First-principles data

Q: What does r2SCAN give for rhombohedral BaF<sub>6</sub>Ni in R-3m?
A: The mean atomic volume is 13.5 Å^3/atom.

Task: estimate the HSE06 result for a neutral oxygen vacancy in alpha-O<sub>5</sub>TiY<sub>2</sub>.
Answer: M<sub>tot</sub>(with vacancy) − M<sub>tot</sub>(pristine) 0.00 μB

Task: estimate the derived from HSE06, and from the study of self-trapping (r2SCAN+rVV10, with the carrier's self-interaction removed), with any spin-orbit correction result for GeMgO<sub>3</sub> ilmenite.
Answer: calculated energy gap, corrected for any spin-orbit coupling, minus the depth of the self-trapped hole (STH) state measured from the VBM 3.86 eV

Q: What does r2SCAN+U give for tetragonal Ba<sub>24</sub>O<sub>40</sub>RuV<sub>7</sub> in I-4m2?
A: The volumetric mass density is 5.78 g/cc and the energy relative to competing phases is 56 meV per atom.

Task: estimate the r2SCAN+rVV10 result for orthorhombic La<sub>3</sub>O<sub>7</sub>Sb in Cmcm.
Answer: ΔH<sub>f</sub> -3.22 eV atom⁻¹

Q: What does r2SCAN give for the (100) orthorhombic O<sub>7</sub>Sb<sub>2</sub>Sr<sub>2</sub> surface in Imma (remark: may be polar)?
A: The surface energy γ is 1.47 J/m².

Q: What does r2SCAN give for La2Ru3Ga9 in Cmcm?
A: The net magnetization is 0.00 Bohr magnetons per atom.

Task: estimate the r2SCAN+rVV10 result for cubic ordered W<sub>0.75</sub>Mo<sub>0.25</sub> in Fm-3m.
Answer: mean atomic volume 15.7 Å^3/atom

Q: What does DD-RSH-CAM with spin-orbit coupling give for orthorhombic Se<sub>3</sub>Y<sub>2</sub> in Fddd?
A: The calculated excess of the smallest direct bandgap over the fundamental bandgap at the DD-RSH-CAM level is 0.04 eV.

Task: estimate the r2SCAN result for cubic GaMn<sub>7</sub>N<sub>2</sub> in Fm-3m.
Answer: mean atomic volume 12.3 Å^3/atom

Task: estimate the G₀W₀@r2SCAN, before the exciton result for tetragonal BeO<sub>2</sub>Zn in I-42d.
Answer: calculated fundamental gap from G0W0 without electron–hole interaction 5.48 eV

Task: estimate the DD-r2SCANH with spin-orbit coupling result for orthorhombic O<sub>6</sub>TaTlW in Ima2.
Answer: DD-r2SCANH minimum direct gap minus fundamental gap 0.03 eV

Q: What does HSE06 give for tetragonal ordered Mg<sub>0.2</sub>Hg<sub>0.8</sub>Te in I-4?
A: The net magnetization is 0.00 Bohr magnetons per atom.

Task: estimate the r2SCAN+U result for orthorhombic F<sub>6</sub>Mn<sub>2</sub>Pb in Pnma.
Answer: largest site-resolved magnetic moment 4.21 μB, spontaneous magnetization 0.00 T and E(lowest non-FM order) − E(FM) -12 meV per magnetic atom

Q: What does r2SCAN give for the (110) surface of Pb2Y2O7 in Fd-3m?
A: The ionization energy is 6.02 eV.

Task: estimate the r2SCAN result for triclinic ordered Ba<sub>0.5</sub>Ca<sub>0.5</sub>O<sub>2</sub> in P-1.
Answer: net magnetization 0.00 Bohr magnetons per atom

Task: estimate the r2SCAN result for trigonal As<sub>2</sub>CaNi<sub>2</sub>Zr in P-3m1.
Answer: shear modulus of elasticity 54 GPa and Young's modulus 140 GPa

Task: estimate the r2SCAN result for hexagonal GeYZn in P6<sub>3</sub>/mmc.
Answer: ΔH<sub>f</sub> -0.78 eV atom⁻¹

Q: What does r2SCAN+U give for NaV2O4 in Pmmn?
A: The volumetric mass density is 3.76 g/cc and the energy relative to competing phases is 35 meV per atom.

Q: What does r2SCAN+rVV10 give for rhombohedral Pb<sub>4</sub>S<sub>5</sub>Sb<sub>2</sub>Te<sub>2</sub> in R-3m?
A: The ΔH<sub>f</sub> is -0.48 eV atom⁻¹.

Q: What does r2SCAN give for the (109) surface of Ta4Nb2W3 in I4/mmm?
A: The surface energy γ is 2.80 J/m².

Task: estimate the r2SCAN result for α-O<sub>6</sub>SrTa<sub>2</sub>.
Answer: B<sub>0</sub> 137 GPa

Q: What does r2SCAN give for the (110) tetragonal InTa<sub>3</sub> surface in P4/mmm?
A: The surface energy γ is 2.07 J/m².

Task: estimate the HSE06 result for tetragonal AlGe<sub>7</sub>O<sub>32</sub>Zr<sub>8</sub> in I-4.
Answer: mean atomic volume 10.4 Å^3/atom

Q: What does r2SCAN give for Zr8C3N4 in I4/mmm?
A: The volumetric mass density is 6.83 g/cc, the energy relative to competing phases is 2 meV per atom, the cohesive energy of the solid is 7.35 eV atom⁻¹ and the DOS at the Fermi level is 0.16 per eV per atom.

Task: estimate the r2SCAN (on a learned potential's structures, which DFT didn't relax again where its forces were small, with any size correction from that potential's own relaxations) result for orthorhombic O<sub>5</sub>Y<sub>2</sub>Zr in Cmcm (ion: Cu, by: interstitial, directions: 1).
Answer: lowest energy barrier for long-range migration of interstitial Cu 1.458 eV

Q: What does r2SCAN give for the (01-12) rhombohedral Cs<sub>4</sub>H<sub>6</sub>Sr surface in R-3c?
A: The surface energy γ is 0.23 J/m².

Task: estimate the r2SCAN+rVV10 result for monoclinic Pb<sub>3</sub>Te<sub>4</sub> in C2/m (no spin).
Answer: volumetric mass density 7.49 g/cc, cohesive energy of the solid 3.07 eV atom⁻¹ and DOS at the Fermi level 0.007 per eV per atom

In experiments on AgAlTe2 (I-42d), the volume is 29.31 Å³/atom (diffraction).
Task: estimate the r2SCAN result for chalcopyrite AgAlTe<sub>2</sub>.
Answer: mean atomic volume 30.7 Å^3/atom

Q: What does r2SCAN give for tetragonal Ag<sub>2</sub>GeTe<sub>4</sub>Zn in I-4?
A: The ΔH<sub>f</sub> is -0.22 eV atom⁻¹.

Task: estimate the r2SCAN result for MgCN2 in I-42d.
Answer: B<sub>0</sub> 61 GPa

Task: estimate the r2SCANh result for monoclinic In<sub>5</sub>Lu<sub>6</sub>O<sub>18</sub>Ti in Cm.
Answer: net magnetization 0.00 Bohr magnetons per atom